hexagonal tantalum phosphide (TaP) (#194), in the VP lattice
functional: r²SCAN
ρλ along the c-axis: 13.50 10⁻¹⁶ Ω m²

trigonal AuAg2Cd (#164)
functional: PET-MAD-S 1.6 (machine-learned potential)
formation energy: -0.04 eV atom⁻¹

orthorhombic molybdenum monoboride
functional: PET-MAD-S 1.6 (machine-learned potential)
cell volume per atom: 10.3 A^3/atom
experiment: MoB (I41/amd): volume = 10.23 Å³/atom (diffraction)

tetragonal Na4Mg3ZnAs4 (#121)
functional: GGA-PBEsol
remark: doubtful
⟨ε∞⟩: 9.114
directionally averaged long-wavelength refractive index: 3.019

fcc ruthenium metal
functional: GGA-PBE
cell volume per atom: 13.8 A^3/atom
experiment: Ru (P63/mmc): volume = 13.55 Å³/atom (diffraction)

trigonal HgZn2S3 (#156)
functional: Stillinger-Weber (force field)
compression modulus: 86 GPa

tetragonal ditantalum silicide (Ta2Si) (#140)
functional: MACE-MPA-0 (machine-learned potential)
formation energy: -0.57 eV atom⁻¹
experiment: formation enthalpy = -126.4 kJ/mol, or -0.4367 eV/atom (tetragonal)

MgGeO2 (R-3m)
functional: SCAN
reciprocal of the direction-averaged inverse hole effective mass: 0.534 m_e

tetragonal GaBAs2 (#115), under biaxial strain of -1.2% in the (001) plane
functional: r²SCAN
strain energy: 3.225 meV per atom
avg. in-plane stress (+ = tension): -2.421 GPa

rhombohedral NaNCO (#160), under biaxial strain of -1.2% in the (0001) plane
functional: r²SCAN
εzz (z normal to the (0001) plane): 0.554 %

rhombohedral zinc germanium nitride (ZnGeN2) (#166), under biaxial strain of +1% in the (0001) plane
functional: MACE-MPA-0 (machine-learned potential)
cell volume per atom: 10.3 A^3/atom
experiment: unstrained ZnGeN2 (Pna21): volume = 11.40 Å³/atom (diffraction)

bcc tantalum metal
functional: r²SCAN
bulk resistivity at room temperature: 14.3 μΩ cm
experiment: resistivity = 12.4 μΩ cm (bcc, 293 K)

aluminum arsenide (AlAs), under biaxial strain of -1.5% in the (001) plane
functional: LDA
cell volume per atom: 22.0 A^3/atom
experiment: unstrained AlAs (F-43m): volume = 22.67 Å³/atom (diffraction)

tetragonal SrCa2NSb (#123)
functional: GW (G0W0 from PBE)
calculated bandgap: 0.56 eV

orthorhombic OsC2 (#59)
functional: r²SCAN+rVV10
N(E) within ~0.4 eV of EF: 0.280 states/eV per atom

omeiite (OsAs2)
functional: GGA-PBEsol
density: 11.16 g/cm3
average nearest-neighbor distance: 2.442 Å
unit cell dimension a: 5.428 Å
b-axis lattice constant: 6.194 Å
cell length c: 3.010 Å
average Os-site bond length (6 nearest neighbors): 2.469 Å
experiment: density = 11.19 g/cm³ (marcasite, from X-ray cell), a = 5.412, b = 6.19, c = 3.013 Å (diffraction, on the paper's own axes)

w-BN (P63mc), -0.8% biaxial strain in the (11-20) plane
functional: PBE+D2
me*: 0.41 m_e

Ti2InC MAX phase, pressure: 5 GPa
functional: GGA-PBEsol
unit cell dimension a: 3.076 Å
cell length c: 13.85 Å
density: 6.512 g/cm3
average nearest-neighbor distance: 2.306 Å
d_min(In–first shell): 2.954 Å
maximum distance from In to its first-shell neighbors: 3.076 Å
experiment: Ti2InC (MAX phase, P63/mmc) at ambient pressure: a = 3.13, c = 14.06 Å; Ti2InC (P63/mmc) at ambient pressure: density = 6.2 g/cm³ (theoretical density from lattice parameters)

trigonal CaMg2Sb2 (#164), under biaxial strain of -1.5% in the (0001) plane
functional: GGA-PBEsol
me*: 0.30 m_e

hexagonal SiGe (#187), under biaxial strain of -1.2% in the (10-10) plane
functional: GFN1-xTB (tight binding)
remark: doubtful: the gap is so narrow that the bands may be crossed or inverted
calculated bandgap: 0.07 eV
experiment: Si0.5Ge0.5 (alloy, amorphous): optical gap = 1.43 eV (film, hydrogenated a-Si,Ge:H, about 50 at.% Ge, magnetron sputtered, Tauc plot)

rhombohedral MoSiC2 (#160)
functional: WC
N(E) within ~0.2 eV of EF: 0.390 states/eV per atom
average band velocity magnitude at EF: 3.086 10⁵ m/s

ZnAl2Se4 (I-4)
functional: GGA-PBEsol
compression modulus: 43 GPa
experiment: bulk modulus = 43.7 GPa (defect chalcopyrite, second-order Birch-Murnaghan fit, high-pressure X-ray diffraction)

tetragonal WMoAgAl5 (#123), in the WMoCuAl5 lattice
functional: GGA-PBEsol
N(E) within ~0.2 eV of EF: 0.149 states/eV per atom

rhombohedral Al4C3 (R-3m), +1.6% uniaxial strain along [0001]
functional: LDA
cell volume per atom: 11.4 A^3/atom
experiment: unstrained Al4C3 (R-3m): volume = 11.42 Å³/atom (diffraction)

2H-CuGaO2 (P63/mmc)
functional: GGA-PBEsol
compression modulus: 170 GPa
experiment: CuGaO2 (delafossite, R-3m): bulk modulus = 202 GPa (powder)

AlB2-type hafnium diboride (#191), pressure: 10 GPa
functional: r²SCAN
lowest optical phonon frequency at Γ (imaginary shown as negative): 470.0 cm-1
phonon-limited in-plane resistivity ρab at 300 K: 4.077 μΩ cm
300 K lattice-scattering resistivity along c: 4.966 μΩ cm
e-ph coupling constant: 0.126
electron MFP at 300 K: 52.02 nm
experiment: HfB2 (hexagonal, P6/mmm) at ambient pressure: resistivity = 8.8 μΩ cm (298 K)

cubic zirconium trialuminide
functional: PET-OMAD-S (machine-learned potential)
cell volume per atom: 16.9 A^3/atom
experiment: ZrAl3 (I4/mmm): volume = 17.26 Å³/atom (diffraction)

3R-CaGe2 (R-3m)
functional: AM05
N(E) within ~0.2 eV of EF: 0.181 states/eV per atom
average band velocity magnitude at EF: 4.561 10⁵ m/s

rhombohedral GaAlN2 (#160), under biaxial strain of +0.8% in the (0001) plane
functional: rev-vdW-DF2
reciprocal of the direction-averaged inverse hole effective mass: 0.551 m_e
strain energy: 1.922 meV per atom
avg. in-plane stress (+ = tension): 3.548 GPa

trigonal zinc silicon nitride (ZnSiN2) (#156), under biaxial strain of -2% in the (0001) plane
functional: PBE+D3(BJ)
calculated direct band gap: 1.101 eV

cubic BaSnO3 (Pm-3m), at 20 GPa
functional: HSE06@PBE
calculated direct band gap: 4.449 eV
experiment: BaSnO3 (cubic perovskite, Pm-3m) at ambient pressure: smallest direct gap = 3.1 eV (single crystal, optical transmission)

3C-silicon carbide, uniaxial [110] strain of -2%
functional: GGA-PBEsol
reciprocal of the direction-averaged inverse hole effective mass: 0.502 m_e
strain energy: 6.558 meV per atom
applied uniaxial stress (σ > 0 for tension): -9.579 GPa
experiment: unstrained SiC (3C, F-43m): hole mass = 0.45 m_e